First-principles data

ZrHfMg2N4 in P2/m by r²SCAN → lattice parameter a 5.435 Å, unit-cell parameter b 3.192 Å, unit-cell edge length c 5.530 Å, density ρ 6.888 g/cc, mean NN distance 2.220 Å, β (conventional cell) 109.8 degrees
CaSrCs2H6 in Fm-3m by HSE → lattice parameter a 9.474 Å, density ρ 3.121 g/cc, mean NN distance 2.520 Å
Rh2YCa in P4/mmm by r²SCAN → lattice parameter a 3.399 Å, unit-cell edge length c 6.872 Å, density ρ 7.004 g/cc, mean NN distance 2.924 Å
orthorhombic tridymite (SiO2) in C2221, at 4.5 GPa by HSE → lattice parameter a 4.643 Å, unit-cell parameter b 8.611 Å, unit-cell edge length c 7.850 Å, density ρ 2.543 g/cc, mean NN distance 1.600 Å, shortest O–neighbor distance in the first coordination shell 1.593 Å; vs experimental value: SiO2 (C2221): a = 5.034, b = 8.755, c = 8.212 Å (diffraction, on the paper's own axes); SiO2 (α-tridymite, C2221) at ambient pressure: density = 2.26 g/cm³ (natural mineral)